Simulation summary

Q: What does rMS-RPBEl give for the (110) facet of In2AlAs3 [C2221, orthorhombic] (16.9 Å film)?
A: The E_vac − E_VBM is 4.6 eV.

Task: estimate the PET-OMat-S (machine-learned potential) result for the (100) surface of Pt3Ni7 [C2/m] (12.8 Å film).
Answer: surface formation energy 2.2 J/m^2

Q: What does HISS give for the (100) surface of BaRh2Zn2 [I4/mmm] (11.2 Å film) (remark: doubtful)?
A: The electronic DOS in a window of about ±0.2 eV centered on the Fermi energy is 0.288 states/eV per atom.

Task: estimate the revTPSS result for ordered Sn0.5Ge0.25Si0.25 [P63mc, hexagonal].
Answer: electronic DOS in a window of about ±0.4 eV centered on the Fermi energy 0.222 states/eV per atom

Q: What does optB88-vdW+U give for NiVO4 [C2/c, monoclinic]?
A: The maximum local spin moment is 1.134 μB.

Task: estimate the hybrid DFT (HSE06) result for the (10-10) facet of Sc2RuAl3 [P63/mmc, hexagonal] (9.1 Å film).
Answer: electronic DOS in a window of about ±0.2 eV centered on the Fermi energy 0.489 states/eV per atom

Task: estimate the DFT (r2SCAN) result for ordered In0.8Ga0.2As [R3m, rhombohedral] (remark: doubtful: the gap is so narrow that the bands may be crossed or inverted).
Answer: computed energy band gap 0.0 eV
Experiment gives In0.8Ga0.2As (alloy, zinc blende, F-43m) a band gap of 0.56 eV (film, 77 K, photoluminescence).

Task: estimate the PET-OMat-S (machine-learned potential) result for an indium-for-zinc substitution in ScHfRhZn [P4mm, tetragonal] (1 in 8).
Answer: substitution energy E_sub 0.2 eV

Task: estimate the DFT (r2SCAN) result for the (100) facet of Ag4Cu [C2/m, monoclinic] (9.4 Å film).
Answer: surface formation energy 1.1 J/m^2

Q: What does PET-OMat-S (machine-learned potential) give for Zn substituting for Cu in CuAlTe2 [I-42d] (1 in 8)?
A: The substitution energy E_sub is 0.1 eV.

Task: estimate the MS0 result for the (100) facet of TaIr5 [Cmmm, orthorhombic] (5.8 Å film) (remark: doubtful: it includes the strain energy of another functional's geometry).
Answer: surface formation energy 3.6 J/m^2

Task: estimate the r2SCAN+SOC result for the (100) facet of Ta8Rh [I4/mmm, tetragonal] (9.7 Å film).
Answer: electron work function 3.9 eV